First-principles data

Within HSE06+D3, triclinic Br14C20N4 (space group P-1) (at 3 GPa) is found to have a volume of 17 Å³ per atom. tetragonal Co4Ga3Ta (space group I4/mmm) was studied in PET-OMat-S (machine-learned potential), where its volume equals 13 Å³ per atom. Within r²SCAN+rVV10, trigonal MnO6PdPt (space group P-31c) (no spin) is found to have a volume of 11 Å³ per atom. In the lab, InNSc3 (Pm-3m) at ambient pressure shows a volume of 17.60 Å³/atom (diffraction). Within LDA, antiperovskite InNSc3 (space group Pm-3m) (at 3 GPa) is found to have a volume of 16 Å³ per atom. Within SevenNet-l3i5 (machine-learned potential), Ag2Zn2F7 (space group C2/m) (remark: doubtful: it relaxed to a cell whose proportions differ from the given one's by over 8%) is found to have a volume of 17 Å³ per atom. tetragonal Bi2S2Te (space group I4/mmm) was studied in HSEsol, where its volume equals 26 Å³ per atom. Within r2SCAN, Au3Ag4Cu2In3 (space group P3m1) is found to have a volume of 18 Å³ per atom. Ga2TeS (space group P4/mmm) (at 4 GPa) was studied in PBEsol, where its volume equals 20 Å³ per atom. Within r2SCAN, Ga4Al2As3Sb3 (space group P3m1) (+3% biaxial strain in the (0001) plane) is found to have a volume of 27 Å³ per atom. orthorhombic Se4SnTa2 (space group Imm2) was studied in SevenNet-0 (machine-learned potential), where its volume equals 24 Å³ per atom. Ni6In2SnSb (space group Pmm2) was studied in PBEsol, where its volume equals 15 Å³ per atom. monoclinic Ba2O6YZr (space group C2/m) (at 15 GPa) was studied in MACE-MPA-0 (machine-learned potential), where its volume equals 15 Å³ per atom. rhombohedral C3I3N3 (space group R-3c) was studied in SevenNet-0+D3(BJ) (machine-learned potential), where its volume equals 20 Å³ per atom. Within SCAN, trigonal Ag2CuIn (space group P3m1) is found to have a volume of 17 Å³ per atom. In experiments on Ti3O5 (C2/c), the volume is 10.68 Å³/atom (300 K, diffraction). gamma-Ti3O5 (space group C2/c) was studied in PBEsol, where its volume equals 10 Å³ per atom. Within r2SCAN, Pd3Ni3Ag2AuSn6 (space group R3) (+1% biaxial strain in the (10-10) plane) is found to have a volume of 18 Å³ per atom. Within PET-MAD-S 1.6 (machine-learned potential), Na2HgSnS2Te2 (space group Fmm2) is found to have a volume of 32 Å³ per atom. tetragonal CuV (space group P4/mmm) was studied in PBEsol, where its volume equals 12 Å³ per atom. tetragonal ordered ZnS0.375Se0.5Te0.125 (space group P4/mmm) was studied in PBEsol, where its volume equals 18 Å³ per atom. Cd2Sn2AsSb3 (space group C2) was studied in vdW-DF2, where its volume equals 38 Å³ per atom. Cu4Ni (space group I4/mmm) was studied in LDA, where its volume equals 11 Å³ per atom. Within r²SCAN+D3(BJ), trigonal ordered Hf0.75Zr0.25Se0.75Te1.25 (space group P3m1) is found to have a volume of 29 Å³ per atom. Within PBEsol, rhombohedral ErMoN2 (space group R-3m) (remark: not the ground state) is found to have a volume of 11 Å³ per atom. Within PET-MAD-S 1.6 (machine-learned potential), hexagonal LaSbZn (space group P6_3/mmc) (remark: doubtful: it relaxed to a cell whose proportions differ from the given one's by over 8%) is found to have a volume of 26 Å³ per atom.